Within rSCAN, FeGe$_{2}$ (iron digermanide) (Fmmm) (ε$_{biax}$ = +2% in the (110) plane) (remark: doubtful: the run may have ended in a false, metastable or unconverged electronic or spin state) is found to have a DOS near E$_{F}$ (about ±0.4 eV) of 0.336 states/eV per atom and a largest local magnetic moment (spin contribution) of 1.960 μ_B. When unstrained FeGe2 (I4/mcm) is measured, the ordered moment is 1.2 μB (for Fe).
W10GeSi5 (Fmm2) (+1.2% uniaxial strain along [010]) was studied in r2SCAN+rVV10, where its DOS near E$_{F}$ (about ±0.4 eV) equals 0.521 states/eV per atom.
Within r2SCAN meta-GGA, Ba2CaNb3O9 (Cmmm) is found to have a DOS near E$_{F}$ (about ±0.4 eV) of 0.240 states/eV per atom.
violarite (FeNi2S4) (Fd-3m) (+1.5% biaxial strain in the (111) plane, other dimensions held) was studied in DFT (PBEsol), where its DOS near E$_{F}$ (about ±0.4 eV) equals 0.578 states/eV per atom, its strain-induced change in total energy equals 5.946 meV atom⁻¹ and its mean in-plane stress σ$_{∥}$ (positive = tensile) equals 4.503 GPa.